We ran r²SCAN+U on Co4O8Sr [C2/m] and found that its shear modulus of elasticity is 54 GPa and its E-modulus is 137 GPa.
We ran UppASD on a fit to orders in HSE06 on FeO [C2/c] and found that its T_N used for spin dynamics is 414 K, its highest magnon frequency at 300 K is 10.5 THz and its linewidth of the highest-frequency magnons at 300 K is 1.1 THz.
We ran r²SCAN+U on O4ScTiV [P4122] and found that its ΔHf is -3.1 eV per atom.
Measurements on Ta2O5 (Pmmm) find a volume of 12.73 Å³/atom (diffraction). When Ta2O5 [C2] is calculated with DFT-r2SCAN, the average volume per atom is 11 Å^3/atom.
When Sc3OsO [Cmcm] is calculated with DFT-r2SCAN, the average volume per atom is 16 Å^3/atom.
When MnPdSb6 [C2/m] is calculated with DFT-r2SCAN, the shear modulus of elasticity is 33 GPa and the E-modulus is 82 GPa.
We ran DFT-r2SCAN on the (210) Fe4Ni surface [I4/m] and found that its surface energy γ is 2.5 J m⁻².
We ran revTPSS on Mn3Ni [I4/mmm] and found that its maximum magnetic moment on an individual atom is 2.35 μB, its saturation magnetization is 0.00 T and its magnitude of the spin polarisation P at the Fermi energy is 0.00 %.
We ran DFT-r2SCAN on Be2SeTe [P-4m2] and found that its average volume per atom is 20 Å^3/atom.
We ran r²SCAN, without spin-orbit coupling, averaged at 300 K, over all directions on chalcopyrite zinc silicon diarsenide [I-42d] and found that its average hole effective mass is 0.35 m0.
When CrCu6O8 [Fm-3m] is calculated with r²SCAN+U, the magnetization M is 0.0 Bohr magnetons per atom.
When AlGeNi6 [P4/mmm] is calculated with DFT-r2SCAN, the magnetization M is 0.2 Bohr magnetons per atom.
When the (01-18) BiInO2 surface [R-3m] is calculated with r²SCAN+rVV10, the surface energy γ is 1.0 J m⁻².
When AlCo3Mn2 [P-3m1] (double counting: fixed, bands: pbesol, kelvin: 600) is calculated with PBEsol+DMFT at 600 K with a fixed double counting, the proportion of states on the magnetic ions at the poorer edge of the DMFT band gap, defined as 0 if the gap is absent or set by a broad band is 0.00 %.
When As2La3S [Immm] is calculated with DFT-r2SCAN, the ΔHf is -2.1 eV per atom.
We ran DFT-r2SCAN on the (10-1) Ba2H10Mg3 surface [C2/m] (another termination) and found that its surface energy γ is 0.7 J m⁻².
We ran DFT (r²SCAN) on BaAg2MnV2O8 [P-3] (start: r²SCAN) and found that its band gap of the r2SCAN starting point for G0W0 is 2.08 eV.
When LaCu3Ru4O12 [Im-3] is calculated with DFT-r2SCAN, the K0 is 234 GPa.
When CaIO2Sb [P21/m] is calculated with diffusion Monte Carlo on cohesion (with LDA's fixed nodes), the E_coh (DMC) is 4.33 eV per atom.
Experimentally, Al2S3 (P61) has a cohesive energy of 4.59 eV per atom (heats of formation). We ran diffusion Monte Carlo on cohesion (with LDA's fixed nodes) on dialuminum trisulfide (Al2S3) [R-3c] and found that its E_coh (DMC) is 4.42 eV per atom.
We ran DFT-r2SCAN on Ba3O7RuSn [I4mm] and found that its shear modulus of elasticity is 66 GPa and its E-modulus is 169 GPa.
We ran r²SCAN+rVV10 on AgMg2AlTe4 [I-42m] and found that its shear modulus of elasticity is 14 GPa and its E-modulus is 39 GPa.
We ran DFT-r2SCAN on B2FeNb2 [P4/mbm] and found that its density is 7.65 g cm⁻³, its energy above the convex hull of competing phases is 17 meV atom⁻¹, its cohesive energy (E_coh) is 6.63 eV per atom and its total DOS at the Fermi energy is 0.32 per eV per atom.
As measured, MgTe4Zn3 (alloy, F-43m) has a band gap of 2.4 eV (UV-vis-NIR transmittance). When MgTe4Zn3 [I-42m] is calculated with r²SCAN+rVV10, the calculated band gap is 2.0 eV.